Calculated properties

Within DFT-PBE, Ti3HfO8 (C2/m) is found to have an atomic volume of 11.2 Å³ per atom. Within DFT-PBE, GaAlN2 (P3m1) is found to have an atomic volume of 11.2 Å³ per atom. Within DFT-PBE, ZrNb7N8 (C2/m) (+1% biaxial strain in the (010) plane) is found to have an atomic volume of 11.1 Å³ per atom. Within DFT-PBEsol, tin diselenide (SnSe2) (Fd-3m) is found to have an atomic volume of 26.4 Å³ per atom. In experiments on SnSe2 (P-3m1), the volume is 25.64 Å³/atom (diffraction).